Calculated properties

| Compound | Symmetry | Case | Functional | Remark | Result | expt. |
|---|---|---|---|---|---|---|
| Cu2InGa4 | C2/m | -3% biaxial strain in the (100) plane | r²SCAN | - | length of lattice vector a 8.498 Å; cell length b 4.953 Å; unit-cell edge length c 5.941 Å; ρ 7.401 g cm⁻³; mean nearest-neighbour (NN) spacing 2.521 Å; shortest Ga–neighbor distance in the first coordination shell 2.465 Å | - |
| Mn3FeB3C | Pm | +1.6% (001) biaxial strain | GGA-PBEsol | - | length of lattice vector a 4.059 Å; cell length b 2.932 Å; unit-cell edge length c 5.345 Å; ρ 6.921 g cm⁻³; mean nearest-neighbour (NN) spacing 1.936 Å; shortest B–neighbor distance in the first coordination shell 1.743 Å | - |
| V6RhPd | Pm-3 | - | r²SCAN | - | length of lattice vector a 4.762 Å; ρ 7.917 g cm⁻³; mean nearest-neighbour (NN) spacing 2.437 Å | - |
| InGaMgO4 | R3m | - | GGA-PBEsol | - | length of lattice vector a 3.345 Å; unit-cell edge length c 25.30 Å; ρ 5.542 g cm⁻³; mean nearest-neighbour (NN) spacing 1.988 Å | - |
| Sn4Ge2Se3Te3 | P2/m | +0.5% (001) biaxial strain | r²SCAN | - | length of lattice vector a 7.422 Å; cell length b 4.305 Å; unit-cell edge length c 10.51 Å; ρ 6.133 g cm⁻³; mean nearest-neighbour (NN) spacing 2.983 Å; shortest Sn–neighbor distance in the first coordination shell 2.998 Å | - |
| Zr8In4Al3Ga | I4/mmm | - | r²SCAN | - | length of lattice vector a 6.147 Å; unit-cell edge length c 17.37 Å; ρ 6.781 g cm⁻³; mean nearest-neighbour (NN) spacing 2.979 Å | - |
| Mn2Ir | C2/m | under 9 GPa pressure | r²SCAN | - | length of lattice vector a 9.176 Å; cell length b 2.592 Å; unit-cell edge length c 6.006 Å; ρ 14.53 g cm⁻³; mean nearest-neighbour (NN) spacing 2.409 Å; shortest Mn–neighbor distance in the first coordination shell 2.344 Å | - |
| PbSnSTe | P21/m | - | GGA-PBEsol | - | length of lattice vector a 7.415 Å; cell length b 4.303 Å; unit-cell edge length c 7.473 Å; ρ 7.178 g cm⁻³; mean nearest-neighbour (NN) spacing 2.948 Å; lattice angle β of the conventional cell 109.6 degrees | - |
| RuB | P-6m2 | under 3 GPa pressure | r²SCAN | - | length of lattice vector a 2.850 Å; unit-cell edge length c 2.840 Å; ρ 9.300 g cm⁻³; mean nearest-neighbour (NN) spacing 2.173 Å; shortest B–neighbor distance in the first coordination shell 2.173 Å; longest B bond length in the first coordination shell 2.173 Å | RuB (WC type, P-6m2) at ambient pressure: a = 2.852, c = 2.855 Å |
| W3GaC2 | P63/mmc | under 16 GPa pressure | r²SCAN | - | length of lattice vector a 3.013 Å; unit-cell edge length c 17.93 Å; ρ 15.20 g cm⁻³; mean nearest-neighbour (NN) spacing 2.199 Å; shortest C–neighbor distance in the first coordination shell 2.086 Å; longest C bond length in the first coordination shell 2.158 Å | - |
| Ti3MoSi4C8 | R3m | at 1.5 GPa | r²SCAN | - | length of lattice vector a 3.155 Å; unit-cell edge length c 64.56 Å; ρ 4.010 g cm⁻³; mean nearest-neighbour (NN) spacing 1.929 Å; shortest Si–neighbor distance in the first coordination shell 1.877 Å; longest Si bond length in the first coordination shell 1.946 Å | - |
| karrooite (MgTi2O5) | - | -1.6% (010) biaxial strain | r²SCAN | - | length of lattice vector a 3.679 Å; cell length b 9.863 Å; unit-cell edge length c 9.843 Å; ρ 3.720 g cm⁻³; mean nearest-neighbour (NN) spacing 1.886 Å; shortest O–neighbor distance in the first coordination shell 1.817 Å | MgTi2O5 (Cmcm): a = 3.739, b = 9.719, c = 10.016 Å (powder XRD, on the paper's own axes); unstrained MgTi2O5 (Cmcm): density = 3.58 g/cm³ |
| Hf2CS MAX phase | P63/mmc | -3% biaxial strain in the (0001) plane | r²SCAN | - | length of lattice vector a 3.272 Å; unit-cell edge length c 12.23 Å; ρ 11.74 g cm⁻³; mean nearest-neighbour (NN) spacing 2.348 Å; shortest C–neighbor distance in the first coordination shell 2.254 Å; longest C bond length in the first coordination shell 2.254 Å | unstrained Hf2CS (MAX phase, P63/mmc): a = 3.36, c = 11.99 Å |
| TaW3S5Te3 | P3m1 | - | r2SCAN+D3(BJ) | - | length of lattice vector a 3.339 Å; unit-cell edge length c 25.94 Å; ρ 8.457 g cm⁻³; mean nearest-neighbour (NN) spacing 2.506 Å; shortest Ta–neighbor distance in the first coordination shell 2.467 Å; longest Ta bond length in the first coordination shell 2.474 Å | - |
| Sn2BiSbTe5 | P1 | - | r²SCAN | - | length of lattice vector a 7.705 Å; cell length b 7.716 Å; unit-cell edge length c 11.79 Å; ρ 6.399 g cm⁻³; mean nearest-neighbour (NN) spacing 2.978 Å | - |
| Y2ScZn6Al6 | Fmmm | +1.2% axial strain in the [001] direction | r²SCAN | - | length of lattice vector a 5.684 Å; cell length b 10.94 Å; unit-cell edge length c 17.27 Å; ρ 4.805 g cm⁻³; mean nearest-neighbour (NN) spacing 2.577 Å; shortest Y–neighbor distance in the first coordination shell 3.078 Å | - |
| La2Pt2Pd4B | I4/mmm | +2% (001) biaxial strain | r²SCAN | - | length of lattice vector a 6.190 Å; unit-cell edge length c 8.366 Å; ρ 11.44 g cm⁻³; mean nearest-neighbour (NN) spacing 2.383 Å; shortest La–neighbor distance in the first coordination shell 3.029 Å; longest La bond length in the first coordination shell 3.095 Å | - |
| Mg2RhAl3 | R-3m | under 5 GPa pressure | r²SCAN | - | length of lattice vector a 5.185 Å; unit-cell edge length c 12.30 Å; ρ 4.045 g cm⁻³; mean nearest-neighbour (NN) spacing 2.671 Å; shortest Al–neighbor distance in the first coordination shell 2.538 Å; longest Al bond length in the first coordination shell 3.031 Å | - |
| Sc5Bi4Se | I4/mmm | - | r²SCAN | - | length of lattice vector a 4.190 Å; unit-cell edge length c 29.51 Å; ρ 7.306 g cm⁻³; mean nearest-neighbour (NN) spacing 2.885 Å | - |
| CdCl2 | R-3m | - | rev-vdW-DF2 | - | length of lattice vector a 3.855 Å; ρ 4.076 g cm⁻³; mean nearest-neighbour (NN) spacing 2.656 Å | a = 3.854 Å (CdCl2 type), density = 4.05 g/cm³ (298 K) |
| Zr7C3N4 | R-3m | -1% axial strain in the [11-20] direction | r²SCAN | - | length of lattice vector a 3.284 Å; unit-cell edge length c 56.36 Å; ρ 6.957 g cm⁻³; mean nearest-neighbour (NN) spacing 2.290 Å; shortest C–neighbor distance in the first coordination shell 2.281 Å; longest C bond length in the first coordination shell 2.358 Å | - |
| AgInSe2 | R3m | Pm-type order, 50% pairs of dissimilar atoms | GGA-PBEsol | - | length of lattice vector a 4.234 Å; unit-cell edge length c 21.02 Å; ρ 5.751 g cm⁻³; mean nearest-neighbour (NN) spacing 2.576 Å | AgInSe2 (chalcopyrite, I-42d): density = 5.81 g/cm³ (X-ray) |
| C32H30O8S2 | P-1 | under 1.5 GPa pressure | rVV10 | - | length of lattice vector a 4.882 Å; cell length b 10.20 Å; unit-cell edge length c 13.04 Å; ρ 1.597 g cm⁻³; mean nearest-neighbour (NN) spacing 1.163 Å; shortest C–neighbor distance in the first coordination shell 1.085 Å | C32H30O8S2 (P-1): a = 5.055, b = 10.551, c = 13.479 Å (single crystal, 100 K, single-crystal X-ray diffraction, on the paper's own axes) |
| Pb4Sn2STe5 | P3m1 | - | GGA-PBEsol | - | length of lattice vector a 4.455 Å; unit-cell edge length c 21.80 Å; ρ 7.695 g cm⁻³; mean nearest-neighbour (NN) spacing 3.119 Å | - |
| Cu4CoSn2S7 | C2 | - | HSE | not the ground state | length of lattice vector a 12.16 Å; cell length b 5.445 Å; unit-cell edge length c 8.601 Å; ρ 4.564 g cm⁻³; mean nearest-neighbour (NN) spacing 2.331 Å; lattice angle β of the conventional cell 98.04 degrees | - |
| Zr3Ti3C2N4 | Pmm2 | +2.4% uniaxial strain along [010] | r²SCAN | - | length of lattice vector a 3.140 Å; cell length b 4.585 Å; unit-cell edge length c 9.428 Å; ρ 6.083 g cm⁻³; mean nearest-neighbour (NN) spacing 2.184 Å; shortest N–neighbor distance in the first coordination shell 2.138 Å | - |
| W3MoSe4Te4 | Cm | - | r2SCAN+D3(BJ) | - | length of lattice vector a 28.29 Å; cell length b 3.416 Å; unit-cell edge length c 5.906 Å; ρ 8.768 g cm⁻³; mean nearest-neighbour (NN) spacing 2.593 Å; lattice angle β of the conventional cell 102.0 degrees | - |
| Al4NP2As | P3m1 | - | r²SCAN | - | length of lattice vector a 3.722 Å; unit-cell edge length c 12.21 Å; ρ 2.935 g cm⁻³; mean nearest-neighbour (NN) spacing 2.201 Å | - |
| BaPdSiGe2 | I4mm | - | r²SCAN | - | length of lattice vector a 4.545 Å; unit-cell edge length c 10.20 Å; ρ 6.575 g cm⁻³; mean nearest-neighbour (NN) spacing 2.708 Å; shortest Ge–neighbor distance in the first coordination shell 2.560 Å; longest Ge bond length in the first coordination shell 2.672 Å | - |
| LaInS2 | R-3m | under 1.5 GPa pressure | HSE | - | length of lattice vector a 4.201 Å; unit-cell edge length c 22.04 Å; ρ 4.700 g cm⁻³; mean nearest-neighbour (NN) spacing 2.964 Å; shortest In–neighbor distance in the first coordination shell 3.226 Å; longest In bond length in the first coordination shell 3.226 Å | - |
| Hf2Co3Ni4 | C2/m | -2.4% biaxial strain in the (010) plane | r²SCAN | - | length of lattice vector a 4.486 Å; cell length b 8.267 Å; unit-cell edge length c 6.163 Å; ρ 11.62 g cm⁻³; mean nearest-neighbour (NN) spacing 2.387 Å; shortest Ni–neighbor distance in the first coordination shell 2.335 Å | - |
| NbW3S4Se4 | Imm2 | +1% axial strain in the [001] direction | r2SCAN+D3(BJ) | - | length of lattice vector a 3.266 Å; cell length b 25.35 Å; unit-cell edge length c 5.722 Å; ρ 7.632 g cm⁻³; mean nearest-neighbour (NN) spacing 2.459 Å; shortest Nb–neighbor distance in the first coordination shell 2.446 Å | - |